CsGdMo2O8 (P2/c): theory against experiment

### Volume
| source | value | notes |
|---|---|---|
| DFT (r2SCAN) | 16.49 Å³/atom | calculated |
| expt. | 16.25 Å³/atom | 300 K, diffraction |